1. BaAu2GaSn (space group I-4m2, no. 119): r2SCAN unsigned quadrupole coupling constant (QCC) of Au 113 MHz, highest pure quadrupole resonance frequency of gold 56.9 MHz
2. Mo2CoRu (space group I4/mmm, no. 139): r²SCAN + spin-orbit coupling orbital moment per Ru atom (M ∥ c) -0.008 Bohr magnetons
3. IrPd2Pt (space group P4mm, no. 99): r2SCAN electric field gradient Vzz at Ir 0.77 ×10²¹ V/m², iridium electric field gradient (EFG) asymmetry parameter 0.00, unsigned quadrupole coupling constant (QCC) of Ir 15.3 MHz, highest pure quadrupole resonance frequency of iridium 7.64 MHz, electric field gradient Vzz at Pt -0.57 ×10²¹ V/m², platinum electric field gradient (EFG) asymmetry parameter 0.00
4. Hg2SeS (space group P-4m2, no. 115): r²SCAN+rVV10 electric field gradient Vzz at Hg -2.19 ×10²¹ V/m², mercury electric field gradient (EFG) asymmetry parameter 0.98, unsigned quadrupole coupling constant (QCC) of Hg 20.5 MHz, highest pure quadrupole resonance frequency of mercury 11.8 MHz
5. Ba2GdSbO6 (space group R-3, no. 148): r²SCAN + spin-orbit coupling orbital moment per Gd atom (M ∥ c) 0.017 Bohr magnetons, mL(Gd) with spins along the a direction 0.017 Bohr magnetons
6. GaTiV2O6 (space group R3, no. 146): r²SCAN + spin-orbit coupling magnetocrystalline anisotropy constant -0.25 MJ/m³, magnetocrystalline energy -0.080 meV per magnetic atom
7. Sc4FeCu (space group P4/mmm, no. 123): r2SCAN AFM–PM transition temperature TN 865 K, magnon band width 496 meV
8. Ni2Cu2AuZn2 (space group C2/m, no. 12): r2SCAN electric field gradient Vzz at Au -9.59 ×10²¹ V/m², gold electric field gradient (EFG) asymmetry parameter 0.02, unsigned quadrupole coupling constant (QCC) of Au 127 MHz, highest pure quadrupole resonance frequency of gold 63.4 MHz
9. Ba2PtAuN (space group P4/mmm): r²SCAN+rVV10 electric field gradient Vzz at Au -7.48 ×10²¹ V/m², gold electric field gradient (EFG) asymmetry parameter 0.00
10. Al50N50 glass, Cu at an interstitial site (Cu_i), arithmetic mean over sites: HSE06 (remark: this method missed its lab check in oxides; a learned potential made the glass; only 1 of 6 sites gave a value) vertical (Franck–Condon) +3 → +2 transition level above the VBM 0.59 eV, vertical CTL (+3 → +2) depth from the CBM 2.90 eV
11. beta-TaON (space group P21/c): r2SCAN polaron mass for electrons 1.2 m_0, h⁺ polaron eff. mass 2.4 m_0
12. film of Sb(0001) on LaOBr(001) (matlockite structure): r²SCAN+rVV10 interfacial distance 3.51 Å
13. BaTiIrO6 (space group P312): r2SCAN theoretical minimum direct band gap 0.85 eV, bandgap calculated with spin–orbit coupling (SOC) 0.66 eV
14. Sb(01-12)/single-layer WSSe (S side down) contact: r²SCAN+rVV10 interlayer distance 3.373 Å
15. SnSbO4 (space group Cmmm, no. 65), 600 K: r2SCAN frequency below which phonons contribute 50% of κL 78 cm-1, frequency below which phonons contribute 90% of κL 348 cm-1
16. BaMg4Au4 (space group P42/nmc, no. 137): r2SCAN electric field gradient Vzz at Au -18.4 ×10²¹ V/m², gold electric field gradient (EFG) asymmetry parameter 0.67, unsigned quadrupole coupling constant (QCC) of Au 244 MHz, highest pure quadrupole resonance frequency of gold 131 MHz
17. Ni3Rh2Ir2 (space group C2/m, no. 12): r²SCAN + spin-orbit coupling local orbital moment on Rh with [0.10 0 1] as the spin quantisation axis 0.030 Bohr magnetons, local orbital moment on Ir with [0.10 0 1] as the spin quantisation axis -0.006 Bohr magnetons, local orbital moment on Rh with [1 0 −0.02] as the spin quantisation axis 0.021 Bohr magnetons, local orbital moment on Ir with [1 0 −0.02] as the spin quantisation axis 0.031 Bohr magnetons
18. C12H11Cl2N3Zn (space group P-1, no. 2): r²SCAN+rVV10 shifted to the HSE06 gap index of refraction at 589 nm 2.89
19. monoclinic ferric arsenate (space group P21/c, no. 14): r²SCAN + spin-orbit coupling local orbital moment on Fe with [1 0 −0.32] as the spin quantisation axis 0.015 Bohr magnetons, Fe orbital magnetic moment (spin quantization axis along b) 0.014 Bohr magnetons
20. Pu2(CN2)N2 (space group P-3m1, no. 164): r2SCAN shortest C–N bond length 1.23 Å, shortest Pu–N bond length 2.24 Å
21. SmBi (space group Fm-3m): r²SCAN+rVV10 formation energy per atom -1.2 eV per atom [experimental value: formation enthalpy -215.9 kJ/mol (powder, 300 K, direct isoperibolic reaction calorimetry)]
22. Eu5Re2O12 (space group C2/m, no. 12): r2SCAN average Bader charge of Eu 1.97 e, average Bader charge of Re 2.50 e, average Bader charge of O -1.24 e
23. AgZnAsS3 (space group Cc, no. 9): r2SCAN root-mean-square displacement of Ag along one axis at 298 K 0.172 Å, root-mean-square displacement of Zn along one axis at 298 K 0.116 Å, root-mean-square displacement of As along one axis at 298 K 0.104 Å, root-mean-square displacement of S along one axis at 298 K 0.109 Å
24. Cu2ZnIn2S5 (space group Cm, no. 8), antisite Cu on the Zn sublattice (CuZn): HSE06 (0/1-) defect level above the top of the valence band 0.17 eV, (0/1-) defect level below the bottom of the conduction band 0.98 eV
25. Y3Rh2IrSn3 (space group P-62m, no. 189): r2SCAN unsigned quadrupole coupling constant (QCC) of Ir 136 MHz, highest pure quadrupole resonance frequency of iridium 68.1 MHz
26. Hf6FeSn2 (space group P-62m, no. 189): r²SCAN + spin-orbit coupling orbital moment per Fe atom (M ∥ c) 0.036 Bohr magnetons
27. Tl2CrCl3F (space group Cmmm, no. 65): r²SCAN+U+rVV10 ΔE to next VB (same spin) 0.80 eV
28. Pd4AuGa (space group Cmmm, no. 65): r2SCAN electric field gradient Vzz at Au -8.47 ×10²¹ V/m², gold electric field gradient (EFG) asymmetry parameter 0.07, unsigned quadrupole coupling constant (QCC) of Au 112 MHz, highest pure quadrupole resonance frequency of gold 56.0 MHz
29. anti-CdCl2-type cesium oxide (space group R-3m, no. 166), Cu at an interstitial site (Cu_i), in the growth limit that most favours this defect: r²SCAN+rVV10 with HSE06 band edges formation energy for EF in the middle of the band gap 1.12 eV
30. MoOF3 (molybdenum oxytrifluoride) (space group Cm, no. 8): r²SCAN+U+rVV10 square root of the a-axis mean-square displacement of Mo at 298 K 0.061 Å, square root of the b-axis mean-square displacement of Mo at 298 K 0.089 Å, rms displacement of Mo along c at 298 K 0.062 Å, square root of the a-axis mean-square displacement of O at 298 K 0.086 Å, square root of the b-axis mean-square displacement of O at 298 K 0.113 Å, rms displacement of O along c at 298 K 0.081 Å
31. Ba2HgTe2F2 (space group P-4m2, no. 115): r²SCAN+rVV10 unsigned quadrupole coupling constant (QCC) of Hg 19.2 MHz, highest pure quadrupole resonance frequency of mercury 9.61 MHz
32. BaCuSb (space group P63/mmc, no. 194), neutral vacancy on the Sb sublattice (VSb), Sb-rich conditions: r²SCAN+rVV10 (remark: ends as Cu on Sb's site beside a vacancy of Cu) defect formation energy 3.3 eV